formula  symmetry  system  method  remark  result  observed
GaAl4N5  I4/m  -  SevenNet-l3i5 (machine-learned potential)  -  Hill shear modulus 156.0 GPa; isotropic Young's modulus in the Voigt–Reuss–Hill (VRH) scheme 388.9 GPa; c11 416.9 GPa; c12 143.7 GPa; c13 203.6 GPa; c33 367.9 GPa  -
Ru1 Ta5  C2/m, no. 12  -  BEEF-vdW  -  density of states within about 0.2 eV of the Fermi energy 0.728 states/eV per atom  -
Ge3 Si5  P-4m2, no. 115  -  r2SCAN  -  theoretical lowest direct band-gap energy E_dir 0.825 eV  -
MgZn3Ge4O12  C2  -  r2SCAN  -  average electron effective mass 0.31 m_0  -
Hf2 N2 Se1  C2/m, no. 12  -  PBEsol  -  V/N 14.7 Å³/atom  -
Au1 B1 O2  Cc, no. 9  -  MGGAC  -  reciprocal of the direction-averaged inverse hole effective mass 0.655 m_0  -
Al4 Bi1 N1 P2  P-4m2, no. 115  -  PBEsol  without LO-TO splitting  maximum zone-center phonon frequency (no LO-TO splitting) 470 cm⁻¹  -
Mo5 Si4 Ti1  P4/mmm, no. 123  -  LDA  -  density of states within about 0.2 eV of the Fermi energy 0.894 states/eV per atom  -
Al2 S1 Te1  C2/m, no. 12  -  r2SCAN+D3(BJ)  -  mass density 3.333 g/cm3; mean distance to the closest neighbouring atom 2.407 angstrom; a-axis lattice constant 17.14 angstrom; lattice parameter b 3.853 angstrom; lattice constant c 6.581 angstrom; β angle of the conventional unit cell 101.6 degrees  -
Rh3Al  P4/mbm  -  SevenNet-l3i5 (machine-learned potential)  -  ΔEf -0.52 eV/atom  -
Al1 As3 B1 Ga1 In1 Sb1  Pm, no. 6  -  r2SCAN  -  mean nearest-neighbour distance of As 2.233 angstrom; mean nearest-neighbour distance of Sb 2.357 angstrom  -
Ge1 S1 Sc2  I-42d, no. 122  -  r2SCAN  -  ΔEf -1.05 eV/atom  -
Mg3HgO4  P-43m  -  SevenNet-0 (machine-learned potential)  without LO-TO splitting  maximum zone-center phonon frequency (no LO-TO splitting) 473 cm⁻¹  -
Al3 B1 N2 P2  P-4m2, no. 115  -  r2SCAN  -  ΔEf -0.91 eV/atom  -
Al3 Au4  I4/mmm, no. 139  -  HISS  -  V/N 16.3 Å³/atom  -
Cu1 V1  Pmma, no. 51  in the VPt lattice  HSE06  -  density of states within about 0.2 eV of the Fermi energy 0.683 states/eV per atom; mean magnitude of the group velocity on the Fermi surface 3.328 10⁵ m/s  -
A-type Y2O3  P-3m1  at 8 GPa  TM  -  V/N 12.8 Å³/atom  Y2O3 (Ia-3) at ambient pressure: volume 15.07 Å³/atom (298 K, diffraction)
Ge4 S2 Se1 Te1  Cm, no. 8  at p = 1.5 GPa  PBEsol  -  a-axis lattice constant 6.904 angstrom; lattice parameter b 3.889 angstrom; lattice constant c 12.83 angstrom; mass density 5.513 g/cm3; mean distance to the closest neighbouring atom 2.580 angstrom; shortest S–neighbor distance in the first coordination shell 2.500 angstrom  -
Cu2 O5 Zn3  R3m, no. 160  in the Cd2Zn3O5 lattice  MS-B86bl  -  density of states within about 0.2 eV of the Fermi energy 0.617 states/eV per atom  -
N2 Sc1 Y1  Pmmn, no. 59  -  r2SCANh  -  theoretical band-gap energy 1.02 eV  -
Ru1 Y2 Zn2  I4/mmm, no. 139  -  LDA (VWN)  doubtful  density of states within about 0.2 eV of the Fermi energy 0.393 states/eV per atom  -
Ga1 In1 P1 Sb1  R3m, no. 160  in the InGaAsSb lattice  r2SCAN  -  density of states within about 0.2 eV of the Fermi energy 0.106 states/eV per atom  -
Cu1 N1 Pd1 Sr2  P4/mmm, no. 123  -  PBEsol  doubtful  ρab (phonon-limited, 300 K) 81.34 uOhm cm; e-ph resistivity at 300 K (I ∥ c) 32.54 uOhm cm; λep 0.207; electronic mean free path at T = 300 K 8.410 nm  -
CrB-type ScSi  -  uniaxial strain ∥ [010]: -3%  PBEsol  -  lowest zone-centre optic mode frequency (negative when imaginary) 196.7 cm⁻¹  -